Ta₅TiC₃ (space group R3, rhombohedral); r²SCAN+D3(BJ); N(E) within ~0.4 eV of E_F: 0.427 states/eV per atom
CdPtSi (space group Pnma); r2SCAN; formation energy from the elements: -0.40 eV/atom
Th2S2SeH2, sheet; rev-vdW-DF2+U; calculated maximum gap around the Fermi energy: 2.687 eV; calculated energy gap between occupied and unoccupied states: 2.687 eV
chalcopyrite silver aluminum telluride, Ag-site Bi (Bi(Ag)), 1 in 8; DD-r²SCANH; calculated maximum gap around the Fermi energy: 1.394 eV; calculated energy gap between occupied and unoccupied states: 1.394 eV [expt.: undoped AgAlTe2 (I-42d): band gap = 2.3 eV]
beta-nickel monoaluminide, Ni-site Ru (Ru(Ni)), 1 in 16; r2SCAN; energy of substitution: -0.14 eV
discandium carbide(112̄0) (space group R3̄m, rhombohedral), 13.2 Å film; PET-OMat-S (machine-learned potential); E_surf: 1.43 J m⁻²
Ba2MgPd4In3 (space group C222), Sr substituting for Ba, 1 in 6; PBEsol; energy of substitution: -0.03 eV
HgCd₂SeTe₂ (space group I4̄m2, tetragonal); PET-OMat-S (machine-learned potential); polycrystalline shear modulus in the Voigt-Reuss-Hill approximation: 14.16 GPa; Hill Young's modulus E_H: 37.67 GPa; Poisson's ratio (Hill): 0.330; polycrystalline P-wave velocity: 3.017 km/s; polycrystalline transverse sound velocity: 1.520 km/s; Debye temperature from elastic constants: 156.2 K